MoSi2-type Au2Al by r²SCAN+SOC → density of states within about 0.4 eV of the Fermi level 0.229 states/eV per atom
LiSmTeSe [R-3m], 2 + 2 superlattice by PET-OMat-S (machine-learned potential) → bulk modulus 35 GPa
HfZrTi2Ge2 [P21/m, #11], 2 + 2 superlattice by rMS-RPBEl → density of states within about 0.4 eV of the Fermi level 0.783 states/eV per atom
GeSe2 [P21/c] by r²SCAN-L (remark: doubtful: it includes the strain energy of another functional's geometry) → formation energy -0.27 eV/atom [measured: GeSe2 (phase not stated): formation enthalpy -93.2 kJ/mol (298.15 K)]
FeSi2 [P4/mmm, #123] by DFT (r2SCAN) → lattice constant a 2.680 Å, lattice constant c 5.106 Å, density 5.070 g/cm³, mean distance to the nearest neighbour 2.339 Å, mean distance from Fe to its 8 nearest neighbours 2.348 Å [measured: a = 2.725, c = 5.202 Å (diffraction), density 4.79 g/cm³ (tetragonal)]
BaPbTi2O6 [P4mm, #99], 1 + 1 superlattice by DFT (r2SCAN) → onset of strong absorption (10 per μm) 3.381 eV, reflectance at 589 nm 20.93 %, refractive index at 589 nm 2.687, extinction coefficient at 589 nm 0.000, refractive index at 193 nm 2.454, extinction coefficient at 193 nm 1.524
C11b TaNi2 by EAM (force field) (remark: doubtful: it relaxed to a cell whose proportions differ from the given one's by over 8%) → volume 12.7 Å³/atom [measured: volume 13.23 Å³/atom (diffraction)]
Pd2AlSn [P21/c], 2 + 2 superlattice by optB88-vdW → density of states within about 0.4 eV of the Fermi level 0.298 states/eV per atom
MgNbFe2 [Fm-3m] by mBEEF → magnetic moment 0.15 μB/atom
RbAuC2 [P4/mmm] by hybrid DFT (HSE06) → median energy of the optical transitions 6.391 eV
HfPdRuCu [P4/mmm], 1 + 1 superlattice by hybrid DFT (HSE06) → theoretical band gap 0.00 eV
Ta2WTi [P4/mmm, #123] by RPA@r²SCAN → formation energy 0.04 eV/atom
Li2LaYCu4P4 [P-3m1, #164], 2 + 2 superlattice by DFT (r2SCAN) → theoretical band gap 0.00 eV
Ti2Si [I4/mcm] by hybrid DFT (HSE06) → formation energy -0.75 eV/atom
YSiGe [I-4m2, #119], 1 + 1 superlattice by DFT (r2SCAN) → theoretical band gap 0.00 eV
NbPt2 [Immm, #71] by LDA (VWN) → density of states within about 0.4 eV of the Fermi level 0.569 states/eV per atom
La2Ir3NiAs4 [P-4m2, #115] by PBEsol+DMFT → largest lasting moment of a d shell in the paramagnet 0.130 μB, largest instantaneous moment of a d shell 0.985 μB, mass enhancement of the quasiparticles 1.112
Rb2AlGaS4 [Pm, #6], 2 + 2 superlattice by DFT (PBEsol) → electron effective mass 0.40 m_e
VCrB2 [C2/m, #12], 2 + 2 superlattice by BEEF-vdW → density of states within about 0.4 eV of the Fermi level 0.574 states/eV per atom
Li2ReS3 [R-3c, #167] by OFR2 → density of states within about 0.4 eV of the Fermi level 0.492 states/eV per atom
BaAuP [I-4m2] by hybrid DFT (HSE06) → density of states within about 0.4 eV of the Fermi level 0.163 states/eV per atom
Hf3Zr3Ge2N [P-31m, #162], 2 + 2 superlattice by DFT (r2SCAN) → formation energy -0.55 eV/atom
SrLiIn2Sn [I4mm, #107] by r²SCAN+SOC → formation energy -0.49 eV/atom
WBC [P2/m], 1 + 1 superlattice by DFT (r2SCAN) → volume 9.0 Å³/atom